First-principles data

[rev-vdW-DF2] tetragonal In2ZnPd2 (space group P4/mbm, #127), (100) surface, film thickness 10.3 Å: WF = 4.63 eV
[DFT-PBEsol] hexagonal InZr2 (space group P6_3/mmc, #194): V/N = 21.6 Å^3/atom
[PET-MAD-S 1.6 (machine-learned potential)] B19 PtTi (space group Pmma, #51): V/N = 15.4 Å^3/atom; vs expt.: PtTi (Pm-3m): volume 16.26 Å³/atom (diffraction)
[DFT-PBEsol] TaCo5Al4 (space group P4/mmm) (remark: without LO-TO splitting): ω_max(Γ) = 408 1/cm
[PBEsol+D3(BJ)] Al3B2P4As (space group Cm), (010) surface, 7.1 Å film: conduction band minimum below the vacuum level = 4.52 eV
[PBEsol+DMFT] HfCoAl2 (space group P4/mmm), neutral Co interstitial, 32-atom cell: maximum long-time d-shell magnetic moment in the paramagnetic phase = 0.365 μB, largest instantaneous d-shell moment m_inst = 1.381 μB
[rev-vdW-DF2] MgTaN2 (space group I41/amd), (101) surface, 11.5 Å film: DOS near EF (about ±0.2 eV) = 0.272 states/eV per atom
[r2SCAN+rVV10] Ti3MoCo2Si3 (space group Amm2), (010) surface, 10.7 Å film: DOS near EF (about ±0.2 eV) = 0.725 states/eV per atom
[DFT-HSE06] tetragonal Sn4Co (space group I4_1/acd, #142), (001) surface, film thickness 17.3 Å (remark: doubtful: it includes the strain energy of another functional's geometry): surface energy per unit area = 0.61 J m⁻²
[r2SCAN+D3(BJ)] 4Hb-tantalum(IV) selenide (space group P6_3/mmc, #194), Pd at the Ta position (site 2 of 2), 1 of 12 replaced: unit-cell edge length a = 3.472 angstrom, lattice constant c = 25.18 angstrom, mean dopant-site bond length (CN = 6) = 2.661 angstrom, relative variation of the volume per atom = 0.402 %
[DFT (LDA)] rhombohedral PbB2ZrO6 (space group R-3, #148), Bi at the Pb position, 1 of 7 replaced (remark: doubtful: it includes the strain energy of another functional's geometry): substitutional energy = 2.63 eV
[HISS] In4GeS3 (space group I4/mmm): calculated band gap = 0.00 eV
[DFT (LDA)] trigonal AlIn5As4Sb2 (space group P3m1, #156), Zn at the In position (site 2 of 5), 1 of 15 replaced (remark: doubtful: it includes the strain energy of another functional's geometry): substitutional energy = 0.39 eV
[r2SCAN+rVV10] trigonal CoCaTeO6 (space group P312, #149), neutral vacancy on the O sublattice, cell size N_atoms = 27: DOS near EF (about ±0.4 eV) = 0.276 states/eV per atom, near-EF spin polarization = -67.79 %, net μ_spin per cell = 3 μB, maximum atom-resolved spin moment = 1.701 μB
[rMS-RPBEl] tetragonal Pd5NbMg4 (space group P4/mmm, #123), neutral vacancy on the Pd sublattice (site 2 of 3), vs. pure elements, 40 atoms/cell (remark: doubtful: it includes the strain energy of another functional's geometry): E_form = 2.40 eV
[DFT (LDA)] tetragonal IrCoFeTi3 (space group I4/mmm, #139): DOS near EF (about ±0.4 eV) = 0.979 states/eV per atom, near-EF spin polarization = 13.28 %, maximum atom-resolved spin moment = 0.911 μB
[DFT-r2SCAN] SrTiSn3 (space group P63/mmc), (11-20) surface, 3.5 Å film: DOS near EF (about ±0.2 eV) = 1.135 states/eV per atom
[r2SCAN+SOC] tetragonal Ga2Ba3 (space group P4/mbm, #127), neutral Kr interstitial defect, 30-site supercell, μ_Ba at the Ba-rich limit (remark: doubtful: it includes the strain energy of another functional's geometry): E_form = 1.48 eV
[DFT-r2SCAN] rhombohedral NiPt2Si4 (space group R-3m, #166), neutral Pt antisite on the Si site (9-fold site), cell size N_atoms = 28: DOS near EF (about ±0.4 eV) = 0.335 states/eV per atom
[DFT-PBEsol] trigonal YSb4Te7 (space group P-3m1, #164): DOS near EF (about ±0.4 eV) = 0.400 states/eV per atom
[DFT-r2SCAN] Sr2FeO3Cl (space group P4/nmm), N substituting for O (next to 1 Fe), 16.7% N: DOS near EF (about ±0.4 eV) = 0.175 states/eV per atom, near-EF spin polarization = 38.98 %, net μ_spin per cell = 8.851 μB, maximum atom-resolved spin moment = 3.975 μB
[DFT-PBEsol] monoclinic Pd7Pt5 (space group Cm, #8), neutral vacancy on the Pd sublattice (site 2 of 7), 36-site supercell, μ_Pd at the Pd-rich limit: E_form = 1.29 eV
[r2SCAN+rVV10] Zr4SnSe10 (space group C2/m), sheet, 1 layer: conduction band minimum below the vacuum level = 5.40 eV
[DFT-r2SCAN] NaBaTa2O6 (space group C2/m): unit-cell edge length a = 8.042 angstrom, b-axis lattice constant = 8.038 angstrom, lattice constant c = 4.031 angstrom